DFT results

Compound, Symmetry, Case, Method, Remark, Result, experiment
Hf3ZrS8, P-4m2, at 12 GPa, PBE, -, a 4.261 angstrom; lattice constant c 12.28 angstrom; volumetric mass density 6.578 g/cm³; average distance from each atom to its closest neighbor 2.489 angstrom; mean S-site bond distance (CN = 10) 2.889 angstrom, -
tungstenite (tungsten disulfide), P63/mmc, uniaxial strain ∥ [11-20]: -1.5%, GW (G₀W₀@PBE), -, calculated band gap 1.51 eV, "unstrained WS2 (P63/mmc): band gap 1.4 eV (indirect, bulk)"
CdSnSe2, -, "2D sheet, uniaxial strain εxx = +3%, x ∥ shortest lattice vector", r2SCAN+D3(BJ), doubtful, VBM depth below vacuum 5.66 eV, -
Ge7Si9, Pm, +1.2% biaxial strain parallel to (010), PET-OMat-S (machine-learned potential), -, average volume per atom 22.1 A^3/atom, -
Ga4Fe, Im-3m, -, PBEsol, doubtful, average volume per atom 16.6 A^3/atom, -
InB2N3, Cm, sheared by +4.5% between the [100] and [010] axes, PBE, -, elastic strain energy 9.660 meV atom⁻¹; shear stress 6.210 GPa, -
Nb2TaP3, Imm2, sheared by +1.5% between the [010] and [100] axes, PET-OMat-S (machine-learned potential), -, elastic strain energy 2.107 meV atom⁻¹; shear stress 2.711 GPa, -
NbTiBa2O6, P4/mmm, -, AM05, -, average volume per atom 13.2 A^3/atom, -
manganese, Im-3m, -, r²SCAN, not the ground state, D(E) averaged from about 0.2 eV below to about 0.2 eV above EF 1.862 states/eV per atom; mean Fermi velocity ⟨vF⟩ 2.456 10⁵ m/s; spin polarisation of the electronic states near the Fermi level 76.56 %; maximum local spin moment 1.176 μB, Mn (I-43m): ordered moment 1.7 μB (for Mn)
Ge3Si5, Cmm2, uniaxial strain ∥ [010]: +1.6%, MACE-MPA-0 (machine-learned potential), -, elastic strain energy 1.957 meV atom⁻¹; axial stress under uniaxial loading (tensile positive) 1.830 GPa, -
Ti3HfN2, Amm2, -0.5% biaxial strain parallel to (010), PBEsol, -, longest center-to-vertex distance in the N coordination polyhedron 2.183 angstrom; perpendicular strain ε⊥ along the (010) normal 0.266 %, -
Ti2CO2, I-4m2, -, BLYP, -, average volume per atom 14.4 A^3/atom, -
wurtzite aluminum antimonide, -, -2.4% biaxial strain parallel to (11-20), PBEsol, -, elastic strain energy 11.42 meV atom⁻¹; mean in-plane stress σ∥ (positive = tensile) -2.586 GPa, -
AlGa2AsSb2, P3m1, +1% biaxial strain parallel to (0001), WC, -, calculated band gap 0.00 eV, -
hcp silver, -, -1.5% biaxial strain parallel to (0001), LDA, -, D(E) averaged from about 0.2 eV below to about 0.2 eV above EF 0.289 states/eV per atom; mean Fermi velocity ⟨vF⟩ 13.36 10⁵ m/s, -
AlIn4BN6, P3m1, -, PBEsol, doubtful: the gap is so narrow that the bands may be crossed or inverted, calculated lowest direct bandgap 0.134 eV, -
IrNi3Si8, Cmmm, -, MACE-MPA-0 (machine-learned potential), without LO-TO splitting, highest-frequency Γ mode without LO–TO splitting 355 cm⁻¹, -
Fe4Ru, Fmmm, -, PBEsol, -, average volume per atom 11.7 A^3/atom, -
InBN2, R3m, -, PBE, doubtful: the cell is unstable against strain in DFT, stiffness matrix element C11 -928.0 GPa; stiffness matrix element C12 1255 GPa; stiffness matrix element C13 102.1 GPa; stiffness matrix element C33 503.4 GPa; stiffness matrix element C44 20.88 GPa, -
ZB gallium arsenide, -, -, GFN1-xTB (tight binding), -, bulk modulus B0 56 GPa, bulk modulus 75 GPa (cubic)
NiAl7, I4/mmm, "+3.6% biaxial strain in the (001) plane, other dimensions held", PBEsol, -, D(E) averaged from about 0.2 eV below to about 0.2 eV above EF 0.334 states/eV per atom; mean in-plane stress σ∥ (positive = tensile) 7.493 GPa, -
GeC4Si3, P3m1, at 5 GPa, revPBE, -, hole effective mass mh* harmonically averaged over directions 0.627 m0, -
Ni2CoFe, Pmm2, uniaxial strain ∥ [001]: +0.5%, PBE, -, average volume per atom 11.2 A^3/atom, -
WMoS2Se2, P-6m2, -, GW (G₀W₀@PBE), -, calculated band gap 1.06 eV, "WMoS2Se2 (alloy, P63/mmc): optical gap 1.74 eV (nanostructure, UV-Vis absorbance)"
PbSn4S5, I4/mmm, -, optB86b-vdW, -, formation energy from the elements -0.61 eV/atom, -
PbRbI2Br, Pmmm, -, optB88-vdW, -, calculated lowest direct bandgap 2.328 eV, -
PrN2, Fm-3m, under an applied pressure of 6 GPa, PBEsol, -, a 5.637 angstrom; volumetric mass density 6.263 g/cm³; average distance from each atom to its closest neighbor 2.441 angstrom, -
strontium iron niobate, P4/mmm, -, PBE, -, D(E) averaged from about 0.2 eV below to about 0.2 eV above EF 0.271 states/eV per atom; maximum local spin moment 3.258 μB, -
GaAl3O6, R3, -, GW (G₀W₀@PBE), -, calculated band gap 7.36 eV, "GaAl3O6 (alloy, R-3c): band gap 7.88 eV (film, XPS energy-loss onset)"
PbSnCO, P3m1, -, rev-vdW-DF2, -, a 3.668 angstrom; lattice constant c 6.599 angstrom; volumetric mass density 7.645 g/cm³; average distance from each atom to its closest neighbor 2.221 angstrom, -
Mg2SeS, P-4m2, -, HSE06, -, calculated band gap 3.85 eV, -
Ga2Co3Ag2Fe3, P4mm, with the lattice vectors of Fe3Rh2Co3Ga2, PBE, -, calculated band gap 0.00 eV, -